* La$_3$ZrO (Pm$\bar{3}$m, cubic): AM05 V/N 25.1 Å3/atom
* CoBiS (Pmn2$_1$, orthorhombic), (010) biaxial strain, ε = +2.25%: r2SCAN V/N 18.7 Å3/atom
* Ti$_3$TaC$_2$ (R$\bar{3}$m, rhombohedral): PBEsol V/N 13.1 Å3/atom
* antifluorite Mg2Ge (Fm-3m): PET-OMAD-S (machine-learned potential) V/N 21.4 Å3/atom
* SrAl$_2$S$_4$ (I422, tetragonal): PET-OMat-S (machine-learned potential) V/N 24.0 Å3/atom
* CoSn$_2$ (I4/mcm, tetragonal): LAK V/N 18.8 Å3/atom; vs experiment: volume = 18.42 Å³/atom (diffraction)
* L12 NbZn$_3$: rVV10 V/N 15.5 Å3/atom; vs experiment: volume = 15.22 Å³/atom (diffraction)
* Au4Ag2ZnCd (I4/mmm), +1% uniaxial strain along [110]: PET-MAD-S 1.6 (machine-learned potential) V/N 17.5 Å3/atom
* WPt$_2$ (I4/mmm, tetragonal): HSE06 V/N 15.3 Å3/atom
* Cu2CaGeTe4 (I-42m), -2.4% biaxial strain in the (100) plane: r2SCAN V/N 29.8 Å3/atom
* VCoSi (F$\bar{4}$3m, cubic): PET-OMat-S (machine-learned potential) V/N 13.3 Å3/atom; vs experiment: VCoSi (Pnma): volume = 12.23 Å³/atom (293 K, diffraction)
* ordered Sc$_{0.5}$In$_{0.25}$Ga$_{0.25}$N (R3m, rhombohedral): PBEsol V/N 11.1 Å3/atom
* SrS$_2$ (Immm, orthorhombic): PBEsol V/N 25.5 Å3/atom
* TiMoSSe$_3$ (P3m1, trigonal), (0001) biaxial strain, ε = +0.8%: rVV10 V/N 21.5 Å3/atom
* HfPtSe$_2$Te$_2$ (Pm, monoclinic): LDA V/N 23.7 Å3/atom
* NaInS$_2$ (R3m, rhombohedral): r2SCAN V/N 21.3 Å3/atom; vs experiment: NaInS2 (R-3m): volume = 20.76 Å³/atom (diffraction)
* BaAl$_2$Po$_4$ (I422, tetragonal): r2SCAN+rVV10 V/N 37.5 Å3/atom
* Rb$_2$CdGeS$_4$ (I$\bar{4}$, tetragonal): SCAN+rVV10 V/N 27.9 Å3/atom
* Mg$_3$Cd$_3$Se$_2$Te$_4$ (P3m1, trigonal), (0001) biaxial strain, ε = +1%: r2SCAN V/N 32.4 Å3/atom
* RbKGaF$_5$ (Pmmm, orthorhombic): PBEsol V/N 17.8 Å3/atom
* In$_3$SnGe$_2$Sb$_3$ (R3, rhombohedral): PBEsol V/N 26.2 Å3/atom
* TiSn$_2$Se$_6$ (C2/m, monoclinic): LDA V/N 23.3 Å3/atom
* TaTiWSi$_6$ (Fmm2, orthorhombic): PET-MAD-S 1.6 (machine-learned potential) V/N 13.8 Å3/atom
* GaAl3BP5 (R3m), +1% biaxial strain in the (0001) plane: PBEsol V/N 18.9 Å3/atom
* Al$_2$NP (P3m1, trigonal), external pressure of 1.5 GPa: HSE06 V/N 14.7 Å3/atom
* ordered Mg$_{0.25}$Cd$_{0.5}$Hg$_{0.25}$Se (I$\bar{4}$2m, tetragonal), (001) biaxial strain, ε = +1.2%: PBEsol V/N 27.9 Å3/atom
* LuY$_4$ (I4/m, tetragonal): r2SCAN V/N 32.3 Å3/atom
* PbSnSSe (R3m, rhombohedral), external pressure of 2 GPa: rev-vdW-DF2 V/N 26.8 Å3/atom
* Ga$_2$Se$_2$Te (I4$_1$md, tetragonal): PBEsol+SOC V/N 28.2 Å3/atom; vs experiment: volume = 28.26 Å³/atom (diffraction)
* Na2LiZr3Rh3Sn3 (Imm2): PBEsol V/N 17.3 Å3/atom
* TiSn$_3$S$_5$Se$_3$ (P3m1, trigonal): optPBE-vdW V/N 24.6 Å3/atom
* CsZnTlF4 (I4mm): PET-MAD-S 1.6 (machine-learned potential) V/N 18.2 Å3/atom